compound  space group  system  functional  result  measured
intermetallic SrPd2Al3  P6/mmm, hexagonal  -  DFT-HSE06  bulk modulus B 92 GPa  -
strontium dioxide  Immm, orthorhombic  -  vdW-DF3-opt2  mean atomic volume 15.1 A^3/atom  SrO2 (I4/mmm): volume 13.76 Å³/atom (diffraction)
Na2Ga2OSe3  C2  -0.5% uniaxial strain along [010]  DFT-r2SCAN  low-frequency dielectric constant 9.8  -
MoPt2-type Pt2V  -  +1% biaxial strain in the (001) plane  mBEEF  mean atomic volume 14.1 A^3/atom  unstrained Pt2V (Immm): volume 14.39 Å³/atom (diffraction)